Calculations on Ti3Ta4Ru7 in R-3m with PBE yield an E_form of -0.50 eV/atom.
Calculations on PbCl2 in Pca21 with r2SCAN+rVV10 yield an average volume per atom of 28.4 Å³/atom. In the lab, PbCl2 (Pnma) shows a volume of 25.91 Å³/atom (diffraction).
With HSE06, we obtain for LiAlS2 in Pmc21 a magnetic moment per atom of 0.00 μB per atom.
With r2SCAN, we obtain for CuZnO2 in P-4m2 an E_form of -1.14 eV/atom.